First-principles data

According to PET-MAD-S 1.6+D3(BJ) (machine-learned potential), BiI6Rh [C2] has a volume of 37.7 Å³/atom.
At the HSEsol level, La2O2Se [P-3m1] (at 2 GPa) shows a volume of 19.7 Å³/atom. As measured, La2O2Se (P-3m1) at ambient pressure has a volume of 20.44 Å³/atom (diffraction).
At the PET-MAD-S 1.6 (machine-learned potential) level, Ba2Ca2Au4As3P [Cm] (at 2 GPa) shows a volume of 23.6 Å³/atom.
At the r2SCAN+rVV10 level, Bi2GeSe4 [R-3m] (under an applied pressure of 1.5 GPa) shows a volume of 26.1 Å³/atom.
At the optB88-vdW level, NbS4Sn [P2/m] shows a volume of 22.3 Å³/atom.
At the HSE level, ilmenite-type MnO3Zn shows a volume of 9.7 Å³/atom.
According to GGA-PBEsol, MoPtAl2 [P4/mmm] (-2% biaxial strain in the (001) plane) has a volume of 14.4 Å³/atom.
At the HSE level, Al2Co3Nb [P4/mmm] shows a volume of 12.0 Å³/atom.